First-principles data

[MACE-MPA-0+D3(BJ) (machine-learned potential)] ordered Ge0.5Si2.5N4 (Pm), -2% (001) biaxial strain: V/N = 10.5 Å³/atom
[PET-OMAD-S+D3(BJ) (machine-learned potential)] ordered Sn0.2Si0.8C (R3m), +2.4% (11-20) biaxial strain: V/N = 11.6 Å³/atom
[GGA-PBE] AuMoNbRu (F-43m), under 2 GPa: V/N = 16.4 Å³/atom
[MACE-MPA-0 (machine-learned potential)] ordered Sn0.5Ge0.25Si0.25 (P-4m2): V/N = 27.8 Å³/atom
[MACE-MPA-0 (machine-learned potential)] Ni8GeSi7 (R3): V/N = 11.4 Å³/atom
[PET-OMat-S (machine-learned potential)] GaSe2Tl (I222), uniaxial strain ε = +3% along [010]: V/N = 28.0 Å³/atom; vs experiment: unstrained GaSe2Tl (I4/mcm): volume = 26.01 Å³/atom (diffraction)
[MACE-MPA-0 (machine-learned potential)] As4HfIr3Rh3 (Amm2), -1% (100) biaxial strain: V/N = 15.8 Å³/atom
[GFN1-xTB (tight binding)] NbS3SeW (P3m1), -0.8% (0001) biaxial strain: V/N = 16.8 Å³/atom
[r2SCAN+rVV10] Co2RhRu (Cmmm), +0.8% (001) biaxial strain (remark: doubtful): V/N = 12.8 Å³/atom
[AM05] ZrN (P63/mmc): V/N = 11.8 Å³/atom; vs experiment: ZrN (Fm-3m): volume = 11.99 Å³/atom (diffraction)
[SevenNet-0 (machine-learned potential)] Hf2TiN2 (R3m): V/N = 13.3 Å³/atom
[GGA-PBEsol] MgSeTe2Zn2 (Imm2), -1.6% (001) biaxial strain: V/N = 27.2 Å³/atom
[PET-OMat-S+D3(BJ) (machine-learned potential)] CuIn5S4Se4 (Cmm2): V/N = 25.8 Å³/atom
[GGA-PBE] Ba4Hf2ZrTiO12 (I4mm), -1.5% uniaxial strain along [100]: V/N = 14.4 Å³/atom
[PET-MAD-S 1.6 (machine-learned potential)] HfO9Pb3TiZr (P3m1), +1% (0001) biaxial strain: V/N = 14.0 Å³/atom
[GGA-PBE] CdPbS2 (P4/mmm), under 6 GPa: V/N = 22.0 Å³/atom